When Ni4Be5Si2 in P-3m1 is calculated with r²SCAN, the resistivity at 300 K of a square wire 8 nm wide in r2SCAN is 18.8 μΩ cm.
When CuTe in P4/nmm (spin-orbit: if heavy) is calculated with Eliashberg theory (on r2SCAN's linear response, with PBEsol's spin-orbit correction), the logarithmic mean energy of the phonons that couple in r2SCAN, with any correction for spin-orbit coupling is 7.3 meV, the London penetration depth without defects in r2SCAN, with any correction for spin-orbit coupling is 57 nm, the coherence length without defects in r2SCAN, with any correction for spin-orbit coupling is 2837 nm and the product of λ and the phonons' mean square energy in r2SCAN, with any correction for spin-orbit coupling is 51 meV².
When CdHgSSe in R3m is calculated with HSEsol, the volume is 26.4 Å³ per atom.
When MgSb3Te2 in P-3m1 is calculated with r2SCAN+rVV10, from the optical spectrum, the plasma energy of the free electrons is 3.98 eV.
When the Br5Te2Zr(100) surface in C2/m is calculated with r2SCAN+rVV10, the surface energy is 0.13 J/m².
When ZrGe3As4 in R-3m is calculated with r²SCAN, the density is 6.20 g/cm³, the energy above competing phases is 274 meV/atom, the cohesive energy is 3.72 eV/atom and the states at Fermi level is 0.51 per eV per atom.
When Ti2Pt15Sn3 in R-3m is calculated with r²SCAN, the energy of formation is -0.58 eV per atom.
When FNa4 in R-3m (spin-orbit: if heavy) is calculated with phonons alone in r2SCAN, at 300 K, the phonon-limited resistivity at 300 K in r2SCAN, with any correction for spin-orbit coupling is 4.69 μΩ cm and the mean free path of electrons at 300 K in r2SCAN, with any correction for spin-orbit coupling is 41.1 nm.
When Ba2Nb2O5 in P4/mmm is calculated with r²SCAN, the net moment is 0.00 μB per atom.
When ZnInGaO4 (R-3m) is measured, the band gap is 3.5 eV (single crystal). We ran derived from HSE06 and from r2SCAN's bands fitted to HSE06's (with spin-orbit coupling) on ZnInGaO4 in Imma (temperature: 300, bands: hse06, carriers: electrons, doping: 19) and found that its calculated band gap with spin-orbit coupling is 3.38 eV.
When Bi2Po5 in R-3m (start: r²SCAN) is calculated with G₀W₀@r2SCAN, the lifetime of electrons at 2 eV by G0W0 is 5.7 fs, the inelastic mean free path of electrons at 2 eV by G0W0 is 5.4 nm, the lifetime of holes at 2 eV by G0W0 is 6.2 fs, the inelastic mean free path of holes at 2 eV by G0W0 is 6.6 nm and the inelastic mean free path of electrons at 5 eV by G0W0 is 3.4 nm.
We ran r2SCAN+rVV10 on Cd4SnGe2SiAs8 in P-4 and found that its shear modulus is 30 GPa and its Young's modulus is 77 GPa.
When ScPd2Ge in Fm-3m is calculated with GGA-PBEsol, the net moment is 0.00 μB per atom.
In experiments on As2Pt (Pa-3), the density is 10.58 g/cm³ (sperrylite, natural crystal). When As2Pt in Pa-3 is calculated with HSE, the calculated least direct gap is 1.49 eV, the density is 10.71 g/cm³ and the energy above competing phases is -363 meV/atom.
When NiY2Zn in Fm-3m is calculated with r²SCAN, the energy of formation is -0.33 eV per atom.
When the Al5Sc2Si(111) surface in P4/mmm is calculated with GGA-PBEsol, the work function is 4.07 eV.
When Al2Nb6O11 in P-3m1 is calculated with HSE, the calculated least direct gap is 2.05 eV, the calculated band gap with spin-orbit coupling is 1.71 eV, the density is 5.94 g/cm³ and the energy above competing phases is -38 meV/atom.
In experiments on Bi2Se3 (R-3m), the volume is 28.38 Å³/atom (diffraction). When Bi2Se3 in Fddd is calculated with r2SCAN+rVV10, the volume is 30.7 Å³ per atom.
Measurements on K3O4V (I-42m) find a volume of 17.82 Å³/atom (diffraction). When K3O4V in P213 is calculated with r2SCAN+rVV10, the volume is 17.2 Å³ per atom.
When B2Ru2Th in Fddd is calculated with r²SCAN, the shear modulus is 59 GPa and the Young's modulus is 161 GPa.
We ran r²SCAN on Al2Sb4SnZn in I-4 and found that its net moment is 0.00 μB per atom.
When BiO6Ra2Y in Fm-3m (temperature: 900, bands: hse06, carriers: electrons, doping: 19) is calculated with phonons at Γ and the response to a field (r2SCAN), the static permittivity, as AMSET was given it is 23.9 and the polar phonon's effective energy is 49 meV.
We ran r²SCAN on ordered TiSe0.5S1.5 in P-3m1 and found that its bulk modulus is 29 GPa.
When the rutile MnO2(210) surface is calculated with r²SCAN (remark: may be polar), the surface energy is 1.52 J/m².